At the r2SCAN level, HgCdSbP3 in P41 shows a volume of 26.1 Å³ per atom. At the r2SCAN+rVV10 level, K<sub>3</sub>W<sub>2</sub>O<sub>7</sub> in I4/mmm shows a volume of 13.5 Å³ per atom. At the r2SCAN level, calcium hafnate in R-3 shows a bulk modulus B<sub>0</sub> of 142 GPa. According to r2SCAN+rVV10, Li<sub>2</sub>HgSiSe<sub>4</sub> in P-42m has a formation enthalpy of -0.80 eV atom⁻¹. According to HSE06, Cs<sub>2</sub>PbSi in P-42c has a calculated minimum vertical gap between the valence and conduction bands of 1.34 eV, a calculated band-gap energy (incl. SOC) of 1.19 eV, a ρ<sub>calc</sub> of 4.51 g cm⁻³ and a ΔE vs. competing phases of 13 meV per atom. According to r2SCAN+rVV10, Ba<sub>2</sub>CdAsP in Cmc2<sub>1</sub> has a volume of 31.3 Å³ per atom. At the r2SCAN+U level, Ba2U3O11 in Cm (temperature: 600) shows a lattice thermal conductivity along the most conductive direction at 600 K (BTE, r2SCAN+U) of 1.34 W/(m K), an average κ<sub>L</sub> at 600 K without isotope scattering (r2SCAN+U, phonon BTE) of 1.22 W/(m K), a four-phonon scattering fraction for heat-carrying modes at 600 K from the Boltzmann transport equation with r2SCAN+U of 21.0 %, a mean free path at which the normalized cumulative κ<sub>ph</sub> reaches 0.5 at 600 K in r²SCAN+U BTE calculations of 3.9 nm, an a-axis lattice thermal conductivity κ<sub>lat</sub> at 600 K (r2SCAN+U, phonon BTE) of 1.31 W/(m K) and a lattice contribution to the thermal conductivity along b at 600 K (Peierls–Boltzmann equation, r2SCAN with a Hubbard U correction) of 1.17 W/(m K). At the r2SCAN, quasi-harmonic to first order level, Be<sub>6</sub>SiO<sub>8</sub> in P-42m shows a r²SCAN orientation-averaged coefficient of linear thermal expansion at 300 K of 4.6 ×10⁻⁶ K⁻¹, a linear thermal expansivity α averaged from 300 K to 1000 K using the r2SCAN meta-GGA of 7.7 ×10⁻⁶ K⁻¹, a Grüneisen γ (300 K, r²SCAN) of 0.90 and a r2SCAN thermal pressure coefficient at 300 K of 2.59 MPa/K. According to DD-r2SCANH with spin-orbit coupling, TiSnO<sub>3</sub> in R3m has a calculated bandgap energy of 2.83 eV. Experiment gives TiSnO3 (R-3) a band gap of 1.82 eV (powder, diffuse reflectance). At the HSE06 with spin-orbit coupling where it matters, over all directions level, Ba2GeSb4S10 in P42/mbc shows a conduction-band effective mass of 0.44 m₀. According to HSE06, Be<sub>2</sub>SiON<sub>2</sub> in I-4m2 has a magnetic moment of 0.00 μ_B/atom. According to r2SCAN+rVV10, BiCd2SbI4 in R3m has a calculated bandgap energy of 0.77 eV. At the HSE06 level, Cs3SrSiS4I in P21 shows a calculated minimum vertical gap between the valence and conduction bands of 3.83 eV and a calculated band-gap energy (incl. SOC) of 3.81 eV. At the Boltzmann equation in r2SCAN+rVV10 level, Sc2TeS2 in Immm (temperature: 300) shows an orientation-averaged phonon thermal conductivity at 300 K from r²SCAN Boltzmann transport calculations of 6.58 W/(m K), a worst-direction phonon thermal conductivity k<sub>ph</sub> at 300 K (Boltzmann transport, r2SCAN) of 4.56 W/(m K), a κ<sub>L</sub>,max/κ<sub>L</sub>,min at 300 K (r2SCAN, BTE) of 1.74, a r2SCAN BTE mode-averaged phonon linewidth normalized by frequency at 300 K of 3.15 % and a coherence fraction κ<sub>C</sub>/(κ<sub>P</sub> + κ<sub>C</sub>) at 300 K from r2SCAN BTE calculations of 2.40 %. According to r2SCAN+rVV10, Cs<sub>4</sub>Na<sub>2</sub>Y<sub>2</sub>(O<sub>2</sub>)F<sub>10</sub> in Fmmm has a volume of 18.8 Å³ per atom. At the DD-RSH-CAM level, wurtzite BeS in P63mc shows a calculated bandgap energy of 5.26 eV. When BeS (F-43m) is measured, the band gap is 5.5 eV.